## rhombohedral strontium nitride chloride (R-3m)
CHGNet 0.3.0+D3(BJ) (machine-learned potential) results
minimum optical phonon frequency ω_min at the Γ point (imaginary modes negative): 72.76 cm-1

## wurtzite indium monophosphide
TASK results
calculated min. direct gap: 1.846 eV
lab value: InP (P63mc): band gap = 1.42 eV (nanostructure, 300 K, photoluminescence)

## SrAl4 (I4/mmm)
DFT (PBE) results
average DOS within approximately ±0.2 eV of the Fermi level: 0.247 states/eV per atom

## tetragonal LiCuBr2 (P-4m2)
PBE+D3 results
remark: doubtful: it relaxed to a cell whose proportions differ from the given one's by over 8%
V/N: 21.9 A^3/atom

## orthorhombic lead(II) zirconate (Amm2)
DFT (PBEsol) results
V/N: 14.5 A^3/atom
lab value: volume = 14.36 Å³/atom (diffraction)

## orthorhombic GeSi4C4Sn (Imm2)
DFT (PBEsol) results
V/N: 13.0 A^3/atom

## orthorhombic Mn3Co2NiGe6 (Cmmm)
PET-OMat-S (machine-learned potential) results
bulk elastic modulus: 146 GPa

## trigonal InAlN2 (P3m1), +1.5% biaxial strain in the (0001) plane
DFT (PBE) results
minimum optical phonon frequency ω_min at the Γ point (imaginary modes negative): 147.6 cm-1